First-principles data

TiSiO₄ (space group P2), uniaxially strained by -3.6% along [010] by rigid-ion Morse (force field) => ΔE vs. the undeformed cell 5.564 meV atom⁻¹, axial stress under uniaxial loading (tensile positive) -2.917 GPa
half-Heusler HfPtGe by DFT (LDA) => lowest zone-centre optic mode frequency (negative when imaginary) 177.1 cm⁻¹, mean electronic dielectric constant ε∞ 16.83, orientationally averaged refractive index in the long-wavelength limit 4.103, signed birefringence (nε − nω) 0.000
ordered In₀.₅Ga₁.₅O₃ (space group R3), in the Al₃InO₆ lattice by mBJ (remark: doubtful) => directional harmonic mean hole mass ⟨1/mh*⟩⁻¹ 1.811 m₀
MnTe (space group P6₃/mmc), biaxially strained by +3% in the (112̄0) plane, cell otherwise fixed by WC => mean magnitude of the group velocity on the Fermi surface 3.144 10⁵ m/s, highest spin magnetic moment among all atomic sites 3.936 μ_B; vs lab value: MnTe (P63/mmc): ordered moment 4.62 μB (for Mn, at 2 K, by neutron diffraction, on a single crystal)
IrNiGeSi (space group Pmn2₁) by WC => electronic DOS in a window of about ±0.2 eV centered on the Fermi energy 0.178 states/eV per atom
Fe₂Pt₃Pd₃ (space group P4mm), in the Fe₂Pt₃Ni₃ lattice by DFT-PBE => electronic DOS in a window of about ±0.2 eV centered on the Fermi energy 0.995 states/eV per atom, spin polarization near EF -46.04 %, highest spin magnetic moment among all atomic sites 3.067 μ_B
cubic BAs (space group F4̄3m) by PBE+D3 => theoretical band gap 1.19 eV; vs lab value: band gap 1.81 eV (cubic)
MgSe (space group P6₃mc), [112̄0]–[11̄00] shear strain: +1.2% by PET-OMat-S (machine-learned potential) => ΔE vs. the undeformed cell 0.198 meV atom⁻¹, shear stress τ 0.193 GPa